Calculated properties

Ga3AlAs2Bi2 [Pmm2]
functional: SCAN+rVV10
volume: 27 Å³ per atom

LiCu2Si [Fm-3m]
functional: HSE06
volume: 12 Å³ per atom
experiment: volume 12.04 Å³/atom (diffraction)

L12 MnPt₃ [Pm-3m]
functional: LDA
volume: 14 Å³ per atom
experiment: volume 14.83 Å³/atom (diffraction)

NaCl-type ScSb
functional: PBEsol
volume: 25 Å³ per atom
experiment: volume 24.87 Å³/atom (diffraction)

CdGePAs [I2₁2₁2₁]
functional: r²SCAN
volume: 24 Å³ per atom

Pb4SSe2Te [R3m], at 2 GPa
functional: GFN1-xTB (tight binding)
volume: 26 Å³ per atom

Ca2FeCo3Si2P2 [C2], +2.4% biaxial strain in the (001) plane
functional: r²SCAN
volume: 15 Å³ per atom

MoCoAl₅ [P4/mmm]
functional: HSE06
volume: 15 Å³ per atom

KLi₂AsS₄ [I-42m]
functional: r²SCAN
volume: 22 Å³ per atom

Nd2BiO2 [I4/mmm]
functional: r²SCAN
volume: 23 Å³ per atom

Cd₃Hg₂Se₅ [I-4m2]
functional: PBEsol
volume: 28 Å³ per atom

Ba₂InO₃F [P4/nmm]
functional: HSE06
volume: 17 Å³ per atom

Sn₃S₅Se [P31m], +1.5% biaxial strain in the (0001) plane
functional: rVV10
volume: 25 Å³ per atom

HgCd₃ZnTe₅ [R3m]
functional: SOGGA
volume: 33 Å³ per atom

HfTi₃C₂N₂ [P4/mmm]
functional: SevenNet-0 (machine-learned potential)
volume: 11 Å³ per atom

hexagonal FeTe [P6₃/mmc]
functional: r²SCAN
remark: doubtful
volume: 20 Å³ per atom
experiment: volume 17.67 Å³/atom (diffraction)

Ti2V3C4 [C2/m]
functional: PBEsol
volume: 10 Å³ per atom

KAcSnPbSe₄ [I-4m2]
functional: optB86b-vdW
volume: 30 Å³ per atom

GeTiO₃ [R-3]
functional: r²SCAN
volume: 15 Å³ per atom

NaBaSrO₆I [R3]
functional: r²SCAN
volume: 18 Å³ per atom

CsK₂ScP₂O₈ [P-3m1]
functional: vdW-DF2
volume: 16 Å³ per atom
experiment: volume 14.72 Å³/atom (293 K, diffraction)

KRbNa2ZrS3Se [Cm]
functional: PBEsol
remark: doubtful: the cells may differ in a second way, such as a distortion that only some of them made, so their differences needn't come from the stated change
volume: 35 Å³ per atom

Pb₂SnS₃ [Immm], +1% biaxial strain in the (010) plane
functional: r²SCAN
volume: 26 Å³ per atom

SrMg₂AsP [P3m1], 3 + 3 superlattice
functional: PET-MAD-S 1.6 (machine-learned potential)
volume: 24 Å³ per atom